Simulation summary

DFT (PBE) gives S4 V3 (space group C2/m) (ISPIN = 1) a unit-cell parameter a of 12.62 Å, a lattice constant b of 3.176 Å, a cell length c of 5.852 Å, a theoretical density of 4.394 g/cm^3 and an average distance from each atom to its closest neighbor of 2.347 Å. Experimentally, S4 V3 (C2/m) has a = 12.599, b = 3.282, c = 5.867 Å (diffraction, on the paper's own axes).
DFT (PBEsol) gives a sheet of WSSe (+2% uniaxial strain in its plane, at right angles to a shortest lattice vector) a unit-cell parameter a of 3.198 Å, a lattice constant b of 5.661 Å, an average distance from each atom to its closest neighbor of 2.444 Å, a thickness between the outermost atoms of 3.359 Å, a d_min(Se–first shell) of 2.522 Å and a first-shell Se bond distance (max.) of 2.544 Å.
PW91 predicts that Sc2InGaO6 (space group R3) (+1% biaxial strain in the (0001) plane) has a conduction-band effective mass of 0.43 m₀.
PBE+D3(BJ) predicts that Ag1 Br2 Rb1 (space group P-3m1) has a volume of 31.1 Å^3/atom.
DFT (PBEsol) predicts that Co1 H1 O2 (space group Pnnm) has a volume of 6.7 Å^3/atom. As measured, Co1 H1 O2 (P63/mmc) has a volume of 7.77 Å³/atom (diffraction).
PBE+D3(BJ) predicts that Mo4 S1 Se6 Te1 (space group Pm) (under uniaxial strain of +1.5% in the [010] direction) has a first-shell S bond distance (max.) of 2.420 Å and an average lateral strain of -0.285 %.
DFT (r2SCAN) predicts that Cl6 K2 W1 (space group Fm-3m) (+1% biaxial strain parallel to (001)) has a DOS within ~0.2 eV of EF of 1.164 states/eV per atom, a strain energy Es of 0.276 meV per atom and an average in-plane stress (tensile positive) of 0.218 GPa.
DFT (PBEsol) gives ZnMgGa2Ge2 (space group P3m1) a DOS within ~0.2 eV of EF of 0.334 states/eV per atom.
DFT (PBEsol) predicts that wurtzite InN (space group P6_3mc) has a volume of 15.4 Å^3/atom. As measured, InN (P63mc) has a volume of 15.39 Å³/atom (diffraction).
DFT (PBE) gives In1 N3 Sc1 Y1 (space group P-3m1) (+3% equibiaxial strain in (0001), other strain components zero) a direction-averaged hole mass mh (harmonic mean) of 0.591 m₀ and an average in-plane stress (tensile positive) of 11.13 GPa.
DFT (PBEsol) predicts that Al2 Hf1 Mg1 O6 (space group P4/mmm) has a volume of 9.4 Å^3/atom.
rSCAN predicts that Hf1 Mo1 Se1 Te3 (space group P3m1) (fixed TiMoSeTe3 cell) has a DOS within ~0.2 eV of EF of 0.308 states/eV per atom.
revPBE gives Fe1 O6 Pb2 Ta1 (space group Fm-3m) (under uniaxial strain of -3% in the [001] direction) (remark: not the ground state) a net magnetization of 0.50 Bohr magnetons per atom.
HSEsol predicts that InBP2 (space group P-4m2) has a calculated E_gap of 0.46 eV.
DFT (PBEsol) predicts that Sc2AlN3 (space group P-3m1) has a lowest Γ-point phonon frequency excluding acoustic modes (imaginary reported as negative) of 185.8 cm^-1.
DFT (r2SCAN) predicts that Mg1 O2 Zn1 (space group Cmmm) has a formation enthalpy of -2.27 eV atom⁻¹.